ordered Hf0.5Zr0.5O2 (space group P2_1), m/n superlattice, m = 2, n = 2; HLE17; effective mass of electrons 2.32 m0
Cu6InSn (space group P-3m1), m/n superlattice, m = 2, n = 2; DFT (r2SCAN); enthalpy of formation 0.00 eV atom⁻¹
Hf4RuRh3 (space group Amm2); DFT-PBEsol; volume 17.1 Å³ per atom
VRu3 (space group Pm-3m); DFT (r2SCAN); ρ 10.93 g/cc; nearest-neighbor distance averaged over all atoms 2.669 Å; lattice parameter along the a axis 3.775 Å; mean interatomic distance between ruthenium and its 12 nearest neighbouring atoms 2.669 Å
ordered Ba0.5Sr0.5NiS3 (space group P-6m2), m/n superlattice, m = 1, n = 1; MACE-MPA-0 (machine-learned potential); volume 20.8 Å³ per atom
ordered In0.75Ga0.25Te0.25Se0.25S0.5 (space group Pm), m/n superlattice, m = 1, n = 1; MS0; effective mass of electrons 0.36 m0
NbRuO4 (space group Pmn2_1), m/n superlattice, m = 2, n = 2; PBEsol+DMFT; largest paramagnetic-state d-shell local moment at long times 0.347 μ_B; max. instantaneous d moment 1.384 μ_B; quasiparticle mass enhancement 1/Z 1.521
LuScMn2Ru2Si4 (space group C222); hybrid DFT (HSE06); computed E_g 0.00 eV
VSb (vanadium monoantimonide) (space group P6/mmm); DFT-PBEsol; enthalpy of formation -0.16 eV atom⁻¹
Zr4Mn (space group I4/m); MACE-MPA-0 (machine-learned potential); isotropic shear modulus μ (Hill approximation) 23.62 GPa; E_VRH 65.35 GPa; C11 132.2 GPa; C12 66.24 GPa; C13 71.18 GPa; C33 167.4 GPa
Y3Ru2Cd (space group P4/mmm); DFT (r2SCAN); computed E_g 0.00 eV
InTe (indium(II) telluride) (space group P6_3/mmc); optPBE-vdW; volume 32.2 Å³ per atom; vs measured: InTe (Fm-3m): volume = 29.22 Å³/atom (diffraction)
Sc2VPO8 (space group I-4m2), m/n superlattice, m = 1, n = 1; DFT (r2SCAN); enthalpy of formation -3.19 eV atom⁻¹
Ni2AlSiGe2 (space group P1); PET-OMat-S (machine-learned potential); volume 14.2 Å³ per atom
Ta4ReWMnCr (space group Pmm2), m/n superlattice, m = 3, n = 3; DFT (r2SCAN) (remark: doubtful: the cells may differ in a second way, such as a distortion that only some of them made, so their differences needn't come from the stated change); mean interatomic distance between manganese and its 8 nearest neighbouring atoms 2.686 Å; mean interatomic distance between chromium and its 8 nearest neighbouring atoms 2.702 Å
zinc-blende GaBi (space group F-43m); DFT-PBEsol; volume 31.7 Å³ per atom
Ag4InBi (space group F-43m); EV93; computed E_g 0.00 eV
CuInSeS (space group I2_12_12_1), m/n superlattice, m = 1, n = 1; DFT (r2SCAN); computed E_g 0.22 eV; vs measured: CuInSeS (alloy, I-42d): band gap = 1.2 eV
Sc2NAs (space group R-3m); DFT-PBEsol; density of electronic states g(E) within roughly 0.4 eV on either side of the Fermi level 0.388 states/eV per atom
Hf2Ru2SiGe (space group P-6m2), 1 + 1 superlattice; MACE-MPA-0 (machine-learned potential); isotropic shear modulus μ (Hill approximation) 45.92 GPa; E_VRH 126.1 GPa; C11 283.3 GPa; C12 227.2 GPa; C13 81.95 GPa; C33 215.2 GPa
MnFeNi4GaSi (space group P4/mmm), m/n superlattice, m = 1, n = 1; MACE-MPA-0 (machine-learned potential); volume 11.7 Å³ per atom
W2RhAg (space group P4/mmm); hybrid DFT (HSE06) (remark: doubtful: it includes the strain energy of another functional's geometry); enthalpy of formation 0.47 eV atom⁻¹
CsRhS2 (space group R-3m); PET-OMat-S (machine-learned potential); C44 29.02 GPa; Poisson's ratio ν_H in the Hill approximation 0.276; v_L (polycrystal) 4.319 km s⁻¹; transverse wave speed c_T in a polycrystalline solid 2.404 km s⁻¹; elastic Debye temperature θ_D 281.1 K
MnCoGe (space group P6_3/mmc); DFT (LDA); density of electronic states g(E) within roughly 0.4 eV on either side of the Fermi level 0.830 states/eV per atom; spin polarization P close to the Fermi level -14.78 %; largest on-site spin moment 2.206 μ_B; MAE per atom (> 0 for easy axis) -0.014 meV/atom; magnetocrystalline anisotropy energy density (positive for an easy axis) -0.192 MJ/m³; orbital part of the moment on the most strongly magnetic element 0.017 μ_B; vs measured: ordered moment = 2.4 μB (hexagonal Ni2In-type, for Mn, NMR)
CoRuNiAl (space group P4/nmm), m/n superlattice, m = 1, n = 1; TM; magnetization M 0.49 μB/atom
MgCdAt4 (space group I-4), 1 + 1 superlattice; DFT (r2SCAN); enthalpy of formation -1.03 eV atom⁻¹
TiNbAl2 (space group P4/mmm), m/n superlattice, m = 1, n = 1; DFT (r2SCAN); ρ 4.940 g/cc; nearest-neighbor distance averaged over all atoms 2.823 Å; lattice parameter along the a axis 2.823 Å; lattice constant c 8.214 Å; mean interatomic distance between titanium and its 12 nearest neighbouring atoms 2.835 Å; mean interatomic distance between niobium and its 12 nearest neighbouring atoms 2.866 Å
MgSnSi2O6, two-dimensional structure, parallel bilayer, Sn-on-Mg stacking; HSE06+D3 (remark: doubtful); conduction band minimum below the vacuum level 0.72 eV
HfSiO4 (space group I41/amd); DFT (r2SCAN) (remark: doubtful); effective mass of electrons 4.68 m0
WCo4Cu (space group F-43m); v2-sregTM; computed E_g 0.00 eV
Zr4MnFe3 (space group P4/mmm); DFT-PBEsol; volume 15.3 Å³ per atom
Cr3N (space group P6_322); PBEsol+DMFT; largest paramagnetic-state d-shell local moment at long times 0.365 μ_B; max. instantaneous d moment 2.047 μ_B; quasiparticle mass enhancement 1/Z 1.462